Computed values

Al2 Cr3 Ti1 (P4/mmm, #123); r2SCAN meta-GGA (remark: doubtful); C13: 80.08 GPa; C33: 211.9 GPa; C44: 127.8 GPa; maximum atom-resolved spin moment: 2.999 Bohr magnetons; Voigt-Reuss-Hill Poisson ratio ν_VRH: 0.191; aggregate compressional wave velocity V_P: 7.104 km s⁻¹
Cl6 Fr2 Ga1 Tl1 (Fm3̄m, #225); LDA (VWN); hole effective mass (harmonic mean over directions): 0.754 m0
Zr₂CS MAX phase, +1.5% equibiaxial strain in (101̄0); mBEEF; calculated energy band gap: 0.0 eV [measured: unstrained Zr2CS (211 MAX phase, hexagonal, P63/mmc): band gap = 0 eV (metallic, no gap)]
TiIrCoAl (F-43m); r2SCAN meta-GGA; volume: 13 Å³ per atom
In4 S3 Se1 (Cm, #8); PBEsol+D3(BJ); formation energy from the elements: -0.5 eV per atom
V2SiO5 (I41/amd); HSE06 hybrid DFT; magnetic moment: 0.5 Bohr magnetons per atom
S1 Se2 Zn3 (Cmc2₁, #36); r2SCAN meta-GGA; mean phonon thermal conductivity κ_ph at a temperature of 300 K: 13.85 W/m-K; average κ_L at room temperature (isotopically pure): 14.47 W/m-K
B3 N1 P2 (P3m1, #156); PET-OMat-S (machine-learned potential) (remark: without LO-TO splitting); maximum zone-center phonon frequency (no LO-TO splitting): 1086 cm^-1
Br2 Cl1 H1 K4 (P2/m, #10), +1.5% equibiaxial strain in (001); PBEsol+D3; strain energy E_s: 0.472 meV/atom; avg. in-plane stress (+ = tension): 0.326 GPa
Ta3 W5 (Im3̄m, #229); PET-OMAD-S (machine-learned potential); aggregate compressional wave velocity V_P: 4.396 km s⁻¹; v_t (polycrystal): 2.100 km s⁻¹; elastic Debye temperature θ_D: 277.3 K
C2 Ge1 Si1 (P4̄m2, #115); r2SCAN meta-GGA; calculated energy band gap: 1.8 eV
Be1 Hg3 S4 (I4̄2m, #121); PET-OMAD-S (machine-learned potential); formation energy from the elements: -0.4 eV per atom